Calculated properties

## Ag3AuTe2 [P-1]
r2SCAN+rVV10 results
V/N: 23.2 Å^3/atom
experimental value: Ag3AuTe2 (I4132): volume = 23.30 Å³/atom (diffraction)

## C₄H₁₁NO₂S [No. 31]
r2SCAN+rVV10 shifted to the HSE06 gap results
direct absorption edge (α = 1 μm⁻¹): 8.05 eV
theoretical onset–gap separation (E_onset − E_gap): 0.35 eV
direct absorption edge (α = 10 μm⁻¹): 8.47 eV
direct absorption coefficient at 589 nm: 0.00 per μm
ideal PCE at 0.5 μm absorber thickness (direct transitions only): 0.0 %

## ZrNiZn₂ [No. 63]
r²SCAN results
Zr 4d electron count per atom (filled states): 3.5
occupied Zr 4d band center relative to the Fermi level: -2.20 eV
Ni 3d electron count per atom (filled states): 9.0
occupied Ni 3d band center relative to the Fermi level: -2.08 eV
Zn 3d electron count per atom (filled states): 9.9
occupied Zn 3d band center relative to the Fermi level: -7.37 eV

## MnRuIrSi [No. 216]
r²SCAN results
remark: metallic, and in good metals electrons carry most of the heat
bulk-to-shear modulus ratio: 2.15
longitudinal wave speed cL: 5.94 km s⁻¹
vt: 3.19 km s⁻¹
mean sound velocity vm: 3.56 km s⁻¹
ΘD: 450 K
glass limit of κ_lat: 1.2 W/(m K)